DFT results

HSE06+D3(BJ) predicts that a 2D form of In2Ga2Se5Te (Cm, No. 8) (1-layer) has a calculated bandgap energy of 1.21 eV.

HSE06 hybrid DFT predicts that the (11-20) surface of Ca2MgIn6 (P-3m1) (9.6 Å film) has a calculated bandgap energy of 0.00 eV.

HSE06 hybrid DFT gives the Cu2HgSiSSe3 (010) surface (Cm, No. 8) (12.0 Å thick film) a calculated bandgap energy of 1.56 eV.

HSE12s gives the Cu2GeS3 (010) surface (Fdd2, No. 43) (5.6 Å thick film) a calculated bandgap energy of 0.72 eV. Experimentally, bulk Cu2GeS3 (Cc) has a band gap of 1.59 eV (exciton photoluminescence).

r²SCAN+rVV10 predicts that the KNaZnO2 (001) surface (C2/c, No. 15) (6.7 Å thick film) has a calculated bandgap energy of 2.08 eV.

HSE06 hybrid DFT gives the (100) surface of InAl4Sb5 (I-4m2) (4.4 Å film) a calculated bandgap energy of 1.82 eV.

HSE12 predicts that a 2D form of Hf3Zr2S8Te2 (Cm, No. 8) (1-layer) has a calculated bandgap energy of 0.82 eV.

DFT (PBEsol) predicts that a thin film exposing the (11-20) face of HgGeS (approximately 9 Å thick, with Pb on the outermost Ge sites) has a calculated bandgap energy of 0.58 eV.

r2SCAN meta-GGA predicts that the η-Mn3N2 (101) surface (5.4 Å thick film) (remark: not the ground state) has a calculated bandgap energy of 0.00 eV.

vdW-DF3-opt1 gives the LaYAl2 (110) surface (P4/mmm, No. 123) (20.6 Å thick film) a calculated bandgap energy of 0.00 eV.

r²SCAN+rVV10 gives ZnCuW2S8 (C2) a calculated bandgap energy of 0.00 eV.

r2SCAN meta-GGA gives a (010) film of Hf2ZnSi (about 9 Å thick (on the ordered crystal's own axes), with Hg for the outermost Zn) a calculated bandgap energy of 0.00 eV.

HSEsol gives Ti2In5 (P4/mbm, No. 127) a calculated bandgap energy of 0.00 eV. Experiment gives it a band gap of 0 eV (metallic, no gap).

r²SCAN+rVV10 predicts that a sheet of Ge4SSe3 (P21/m) (1 layer) (remark: doubtful: it relaxed to a cell whose proportions differ from the given one's by over 8%) has a calculated bandgap energy of 1.74 eV. When GeS0.25Se0.75 (alloy, Pnma) is measured, the band gap is 1.27 eV (nanostructure, diffuse reflectance).

HSE06 hybrid DFT predicts that Ag3BrI2 (Imm2, No. 44) has a calculated bandgap energy of 2.42 eV.

r2SCAN meta-GGA gives the Ca4N2BrI (11-20) surface (R-3m, No. 166) (5.6 Å thick film) a calculated bandgap energy of 0.92 eV.

HSE12 gives the (111) surface of Mg2RuH6 (Fm-3m) (11.4 Å film) a calculated bandgap energy of 4.95 eV.

optPBE-vdW predicts that the TiRu6Al5 (010) surface (Cmmm, No. 65) (19.0 Å thick film) has a calculated bandgap energy of 0.00 eV.

DFT (PBEsol) gives the (110) surface of V3Mo2Rh (P4/mmm) (4.3 Å film) a calculated bandgap energy of 0.00 eV.

optPBE-vdW gives TiFe2Co5 (I4/mmm, No. 139) (remark: doubtful) a calculated bandgap energy of 0.00 eV.

r2SCAN meta-GGA predicts that the GeO2 (100) surface (Pna2_1, No. 33) (5.2 Å thick film) has a calculated bandgap energy of 4.20 eV. As measured, bulk GeO2 (rutile, P42/mnm) has a band gap of 4.6 eV (single crystal, spectroscopic ellipsometry).

HSE06 hybrid DFT gives the Ca2CdBi2 (100) surface (Cmc2_1, No. 36) (9.5 Å thick film) a calculated bandgap energy of 0.54 eV.

HSE06 hybrid DFT predicts that the (11-20) surface of CdZn3S2Te2 (P3m1) (4.1 Å film) has a calculated bandgap energy of 3.39 eV.

r²SCAN+D3(BJ) gives orthorhombic Bi2S3 a calculated bandgap energy of 1.65 eV. In the lab, Bi2S3 (Pnma) shows a band gap of 1.3 eV (298 K).

vdW-DF-cx predicts that the LuNbO4 (001) surface (C2/m, No. 12) (6.7 Å thick film) has a calculated bandgap energy of 3.56 eV.

HSE06 hybrid DFT predicts that the Y2OS2 (001) surface (P2_1/c, No. 14) (13.4 Å thick film) has a calculated bandgap energy of 3.55 eV.

HSE12s predicts that Pd4AuZn5 (P4/mmm, No. 123) has a calculated bandgap energy of 0.00 eV.

HSE06 hybrid DFT gives the (100) surface of Ti2NbC2N (I4mm) (9.2 Å film) a calculated bandgap energy of 0.00 eV.

DFT (PBEsol) predicts that the CsRbHCl (11-20) surface (R3m, No. 160) (6.8 Å thick film) has a calculated bandgap energy of 2.61 eV.

HSE06 hybrid DFT gives RhAl2 (P-62m, No. 189) a calculated bandgap energy of 0.00 eV.

optB88-vdW predicts that the V2ZnN (11-20) surface (R-3m, No. 166) (4.3 Å thick film) has a calculated bandgap energy of 0.00 eV.

HSE06 hybrid DFT gives YLuBi2O8 (C2, No. 5) a calculated bandgap energy of 2.37 eV.